Calculated properties

formula; space group; case; functional; remark; ω_max(Γ) [cm-1]; experiment
In4TeSe2S; No. 156; -; MACE-MPA-0+D3(BJ) (machine-learned potential); without LO-TO splitting; 251; -
ZrMo3S8; Pmm2; -; GFN1-xTB (tight binding); "doubtful: it relaxed to a cell whose proportions differ from the given one's by over 8%; without LO-TO splitting"; 384; -
Al2Ga3InSb6; No. 8; -; PET-MAD-S 1.6 (machine-learned potential); without LO-TO splitting; 318; -
Hf3Ge3N8; No. 146; -; PET-OMat-S (machine-learned potential); without LO-TO splitting; 820; -
CuPt-ordered In0.5Ga0.5P; -; at 3 GPa; GFN1-xTB (tight binding); without LO-TO splitting; 366; In0.5Ga0.5P (alloy, F-43m) at ambient pressure: highest zone-centre phonon 372 cm⁻¹ (infrared transmission)
L12 La3In; Pm-3m; -; PET-OMat-S (machine-learned potential); without LO-TO splitting; 97; -
zirconium dioxide; No. 137; -2.4% [001] uniaxial strain; PBEsol; without LO-TO splitting; 671; unstrained ZrO2 (tetragonal, P42/nmc): highest zone-centre phonon 648 cm⁻¹ (powder, Raman spectroscopy)
ordered Mo0.5W0.5Ge; No. 4; -; PET-OMAD-S (machine-learned potential); without LO-TO splitting; 303; -
ordered Ta0.5Nb0.5C; No. 174; -; PET-OMAD-S (machine-learned potential); without LO-TO splitting; 747; -
InSc2YP4; No. 139; -; PET-MAD-S 1.6 (machine-learned potential); without LO-TO splitting; 333; -
cubic perovskite BZO; -; at 5 GPa; r2SCAN; without LO-TO splitting; 532; BaZrO3 (cubic perovskite, Pm-3m) at ambient pressure: highest zone-centre phonon 516 cm⁻¹ (single crystal, infrared reflectivity with Kramers-Kronig analysis)
WSSe; -; isolated sheet, +2% in-plane biaxial strain; PBE; without LO-TO splitting; 400; -
MnCr3S4; No. 10; -; PET-OMat-S (machine-learned potential); "not the ground state; without LO-TO splitting"; 319; -
HfSiC2; No. 160; -; PET-OMAD-S+D3(BJ) (machine-learned potential); without LO-TO splitting; 789; -
Ni3PtGe2Si2; No. 6; -; SevenNet-l3i5 (machine-learned potential); without LO-TO splitting; 373; -
PtCoTi2Zr2; No. 12; -; PET-OMat-S (machine-learned potential); without LO-TO splitting; 337; -
Ru2YP2; No. 139; -; PET-OMat-S (machine-learned potential); without LO-TO splitting; 410; -
RbKH2; P4/mmm; -; PET-OMAD-S (machine-learned potential); without LO-TO splitting; 730; -
PtS2; P-3m1; +2% biaxial strain in the (0001) plane, other dimensions held; PBE+D3(BJ); without LO-TO splitting; 319; PtS2 (P-3m1): highest zone-centre phonon 343 cm⁻¹ (film, Raman)
zinc-blende gallium(III) phosphide; -; -; optB88-vdW; without LO-TO splitting; 342; highest zone-centre phonon 366 cm⁻¹ (300 K, infrared reflectivity)
titanium monosilicide; No. 65; -2.4% [001] uniaxial strain; LDA; without LO-TO splitting; 391; -
ordered InSe0.25S0.75; No. 1; -; PET-OMAD-S+D3(BJ) (machine-learned potential); without LO-TO splitting; 294; -
rhombohedral germanium monoselenide; -; -; PET-OMat-S (machine-learned potential); without LO-TO splitting; 168; GeSe (gamma, hexagonal layered, P63mc): highest zone-centre phonon 269 cm⁻¹ (Raman spectroscopy)
wurtzite indium(III) antimonide; No. 186; +0.75% [1-100] uniaxial strain; LDA; without LO-TO splitting; 186; unstrained InSb (zinc blende, F-43m): highest zone-centre phonon 180 cm⁻¹ (Raman spectroscopy)
BaSrHf2O6; Imm2; -; MACE-MPA-0 (machine-learned potential); without LO-TO splitting; 768; -
FeSi-type ruthenium monosilicide; -; biaxial ε∥ = -1.5%, (001) plane; CHGNet 0.3.0 (machine-learned potential); without LO-TO splitting; 226; -
beta-nickel monoaluminide; -; +2% [111] uniaxial strain; EAM (force field); without LO-TO splitting; 326; -
Co3HfC2; No. 191; -; MACE-MPA-0 (machine-learned potential); without LO-TO splitting; 644; -
SnGe2; No. 58; -; PBEsol; without LO-TO splitting; 232; -
ordered InP0.25As0.75; No. 25; biaxial ε∥ = +1.2%, (001) plane; PBE; without LO-TO splitting; 284; -
Sc2YN3; No. 71; +1% [100] uniaxial strain; SevenNet-l3i5 (machine-learned potential); without LO-TO splitting; 547; -
GaCa2CuSe4; No. 121; -; PBEsol+D3(BJ); without LO-TO splitting; 257; -